Computed values

With rVV10, we obtain for BaMg3Se4 (P63/mmc) (remark: doubtful: it includes the strain energy of another functional's geometry) a formation energy of -1.37 eV per atom. Calculations on Cd3ZnSTe3 (R3m) with r2SCAN yield a calculated minimum direct band gap of 0.726 eV. With DD-r²SCANH, we obtain for Bi2Br4ICl (Cm) a calculated minimum direct band gap of 4.341 eV. With r2SCAN, we obtain for LaPdMnGe2 (I-4m2) a lowest optical phonon frequency at Γ (imaginary shown as negative) of 72.91 cm⁻¹. With r2SCAN, we obtain for SrFeOsO6 (P312) a formation energy of -1.72 eV per atom. With PBEsol, we obtain for MgIr3 (Imm2) a mean atomic volume of 14.2 Å³/atom. Calculations on B3N2P (I-4m2) ([100] axis strained uniaxially by +4.5%) with GFN1-xTB (tight binding) yield a mean atomic volume of 8.0 Å³/atom. With PBEsol, we obtain for Cu2ZnSnSe4 (I-42m) a mean atomic volume of 22.6 Å³/atom. Experimentally, Cu2ZnSnSe4 (I-42m) has a volume of 22.93 Å³/atom (diffraction). Calculations on CdI2-type HfTe2 (at 1 GPa) with rVV10 (remark: without LO-TO splitting) yield a highest-frequency Γ mode without LO–TO splitting of 173 cm⁻¹. With PET-OMat-S (machine-learned potential), we obtain for CoPtGe (F-43m) a vL (polycrystal) of 4.372 km s⁻¹, a transverse sound velocity vt of the polycrystalline aggregate of 1.950 km s⁻¹ and a Debye temperature from elastic constants of 264.5 K. Calculations on HfZrMn4 (F-43m) with r2SCAN (remark: doubtful) yield a mean atomic volume of 14.5 Å³/atom. With r²SCAN+SOC, we obtain for Ta4W (R-3m) a mean atomic volume of 17.5 Å³/atom. Calculations on SrAu5 (P6/mmm) with PBEsol (remark: without LO-TO splitting) yield a highest-frequency Γ mode without LO–TO splitting of 182 cm⁻¹. Calculations on Hf2ZrRu3Fe3Si3 (Imm2) with PBEsol (remark: doubtful: the gap is so narrow that the bands may be inverted) yield a mh* (harmonic average over directions) of 0.189 m_e. Calculations on CsMgBeCl5 (P1) with HSE06 yield a GH of 4.52 GPa, an E_Hill of 11.22 GPa, a frequency of the highest optical mode at Γ in the computed cell of 638.4 cm⁻¹, a ΔE_mix vs. C2 CsBe2Cl5 and C2 CsMg2Cl5 of -4.125 meV per atom, a ν_VRH of 0.241 and a vL (polycrystal) of 2.392 km s⁻¹. Calculations on BeO (P63/m) (at 3 GPa) with mBJ yield a calculated minimum direct band gap of 9.436 eV. Experiment gives BeO (P63mc) at ambient pressure a band gap of 10.6 eV. With PBEsol, we obtain for In2WO6 (P-31m) (remark: doubtful) a me* of 0.80 m_e. Calculations on SrOF (C2/m) with SevenNet-0 (machine-learned potential) (remark: without LO-TO splitting) yield a highest-frequency Γ mode without LO–TO splitting of 810 cm⁻¹. With r²SCAN+rVV10, we obtain for AgPbBr3 (Pm) (+2.4% biaxial strain in the (001) plane) a mean atomic volume of 35.1 Å³/atom. With PBEsol, we obtain for InAl2NP2 (I-4m2) a bulk modulus B of 98 GPa. With MACE-MPA-0 (machine-learned potential), we obtain for NiAlCu2 (I-4m2) (remark: without LO-TO splitting) a highest-frequency Γ mode without LO–TO splitting of 292 cm⁻¹. With rSCAN, we obtain for MoPtTe4 (P-3m1) a DOS within ~0.2 eV of EF of 0.340 states/eV per atom, a spin polarization around the Fermi energy of 65.18 % and a largest on-site spin moment of 2.372 μ_B. Calculations on ZrO2 (Pnma) with TASK yield a calculated band gap of 5.31 eV. In experiments on ZrO2 (phase not stated), the band gap is 5.8 eV (gate oxide). Calculations on Cd2GeS4 (I-4) with PET-MAD-S 1.6 (machine-learned potential) yield a mean atomic volume of 24.0 Å³/atom. Calculations on Mn2FeGa (P4/mmm) with PBEsol yield a magnetization M of 1.39 μ_B/atom. As measured, Mn2FeGa (tetragonal Heusler (D0_22-type), I4/mmm) has a saturation moment per atom of 0.1775 μB (5 K, magnetometry). Calculations on MgAg2GeS4 (I-42m) with TM yield a calculated band gap of 1.07 eV. With LDA, we obtain for In2Al2N3As (Cmm2) (at 3 GPa) a calculated band gap of 0.00 eV. With PBEsol, we obtain for MgZn2Ge3As6 (C2) (fixed Zn2CdGe3As6 cell) a DOS within ~0.4 eV of EF of 0.134 states/eV per atom. With LDA, we obtain for NaLi2As (R3m) (remark: doubtful: the gap is so narrow that the bands may be inverted) a me* of 0.10 m_e. With PBEsol, we obtain for CsLaPbF6 (P3) a bulk modulus B of 53 GPa. Calculations on MgZrPdCu (F-43m) with PBEsol yield a Debye temperature from elastic constants of 313.6 K. With PBEsol, we obtain for LaAgTe (P4/nmm) a bulk modulus B of 58 GPa.